Within PBE, a thin (11-20)-oriented layer of As1 Sb1 (about 10 Å thick) is found to have an E_vac − EF of 4.54 eV.
the orthorhombic Co1 Si1 V1 (100) surface (Pnma, No. 62) (5.9 Å film) was studied in MS2, where its E_vac − EF equals 4.78 eV.
Within PBEsol, the B2 NiMn (110) surface (8.1 Å film) is found to have an E_vac − EF of 4.69 eV.
Within optB86b-vdW, the trigonal Al3 Cu2 Ni1 (10-10) surface (P-3m1, No. 164) (3.6 Å film) is found to have an E_vac − EF of 4.26 eV.
the cubic Al1 Cu1 Ni1 (110) surface (F-43m, No. 216) (5.9 Å film) was studied in LDA, where its E_vac − EF equals 4.66 eV.
Within LDA, a thin (001)-oriented layer of Ba2 Cu1 O3 (about 13 Å thick (on the ordered crystal's own axes), with Pb for the outermost Ba) is found to have an E_vac − EF of 4.15 eV.
the trigonal Pt1 Se1 Te1 (11-20) surface (P3m1, No. 156) (5.9 Å film) was studied in PBE, where its E_vac − EF equals 5.08 eV.
the ε-FeSi-type NiSi (001) surface (6.7 Å film) was studied in PBE, where its E_vac − EF equals 4.60 eV. When NiSi (Pnma) is measured, the work function is 4.82 eV.
Within RPBE, the rocksalt ZrC (001) surface (7.1 Å film) is found to have an E_vac − EF of 3.66 eV. Measurements on ZrC (Fm-3m) find a work function of 3.8 eV.
the orthorhombic Co1 Fe1 Mn1 (100) surface (Fmm2, No. 42) (6.8 Å film) was studied in PBEsol, where its E_vac − EF equals 4.06 eV.
the orthorhombic Ga1 Sb1 Zr2 (010) surface (Amm2, No. 38) (5.8 Å film) was studied in PBEsol, where its E_vac − EF equals 3.86 eV.
Within r²SCAN, the (110) surface of fcc Ca (Fm-3m) (11.7 Å film) is found to have an E_vac − EF of 2.85 eV. Experimentally, Ca (fcc, Fm-3m) has a work function of 2.9 eV.
Within PBEsol, the tetragonal Au1 Co1 Pb4 (100) surface (I422, No. 97) (10.3 Å film) is found to have an E_vac − EF of 3.84 eV.
Within WC, the orthorhombic B2 Co1 Ni3 (110) surface (Fmm2, No. 42) (3.6 Å film) is found to have an E_vac − EF of 4.50 eV.
Within revPBE, the orthorhombic Co2 Ir1 (100) surface (Immm, No. 71) (5.1 Å film) (remark: doubtful) is found to have an E_vac − EF of 4.59 eV.
The (11-20) surface of PtCuAl3 (P3m1) (8.4 Å film) was studied in PBEsol, where its E_vac − EF equals 4.72 eV.
Within PBE, the orthorhombic Si4 Ta1 W1 (100) surface (Cmmm, No. 65) (9.2 Å film) is found to have an E_vac − EF of 4.25 eV.
Within rev-vdW-DF2, an ultrathin sheet of monoclinic Fe1 P1 S3 (C2/m, No. 12) (2 layers) is found to have an E_vac − EF of 5.44 eV. When Fe1 P1 S3 (layered van der Waals crystal, C2/m) is measured, the work function is 4.9 eV ((001) face, UPS).
Within PBEsol, the (11-20) surface of PdNiBi2 (P-3m1) (4.3 Å film) is found to have an E_vac − EF of 3.78 eV.
the monoclinic Co1 Pd1 Si2 (001) surface (P21, No. 4) (4.6 Å film) was studied in r²SCAN, where its E_vac − EF equals 4.73 eV.
Within PBE, the monoclinic C1 Ge4 Si3 Sn2 (010) surface (Cm, No. 8) (7.8 Å film) is found to have an E_vac − EF of 4.52 eV.
Within PBE, the cubic Mn1 Zn1 (110) surface (Pm-3m, No. 221) (12.7 Å film) (remark: not the ground state) is found to have an E_vac − EF of 4.62 eV.
the monoclinic Ag1 Au3 (010) surface (C2/m, No. 12) (5.7 Å film) was studied in PW91, where its E_vac − EF equals 4.50 eV.
Within r²SCAN, the (001) surface of PtCu2Al2 (C2/m) (13.4 Å film) is found to have an E_vac − EF of 3.76 eV.